Simulation summary

When the (110) surface of zinc-blende BP (F-43m) (8.0 Å film) is calculated with WC, the calculated band gap is 0.5 eV. Experimentally, bulk BP (F-43m) has a band gap of 2.0 eV (300 K).
When cadmium indium gallium selenide (CdInGaSe4) (#82) is calculated with HSE06@PBE, the calculated band gap is 1.9 eV.
When Ba3SrSc2Nb2O12 (#99) is calculated with PBEsol0, the calculated band gap is 2.6 eV.
We ran PW91 on the (11-20) face of In2NP (#156) (7.8-Å-thick slab) and found that its calculated band gap is 0.6 eV.
We ran vdW-DF-C09 on a two-dimensional crystal of Bi2Sb2Se3Te3 (#8) (3-layer slab) and found that its calculated band gap is 0.3 eV.
When a sheet of InGaSe2 (Cm) (1 layer) is calculated with rVV10, the calculated band gap is 1.5 eV.
When NaC (Immm) is calculated with GGA-PBEsol, the calculated band gap is 3.4 eV.
We ran HSE on Cs2MnH5F (#107) and found that its calculated band gap is 4.0 eV.
We ran RPBE on the (11-20) face of calcium aluminum silicide (CaAl2Si2) (#164) (6.2-Å-thick slab) and found that its calculated band gap is 0.0 eV. In experiments on bulk CaAl2Si2 (CaAl2Si2 type, P-3m1), the band gap is 0 eV (a metal, no gap).
When a slab model of the (001) surface of zirconium carbide (~9 Å thick) is calculated with revPBE, the calculated band gap is 0.0 eV.
When rhombohedral tungsten disulfide is calculated with LDA, the calculated band gap is 0.8 eV. In the lab, WS2 (R3m) shows an optical gap of 2.07 eV (3R).
When WSSe (#160) is calculated with HSE06@PBE, the calculated band gap is 1.2 eV. Measurements on WSSe (R3m) find an optical gap of 1.77 eV (film, 1 layer, 295 K, micro-photoluminescence peak).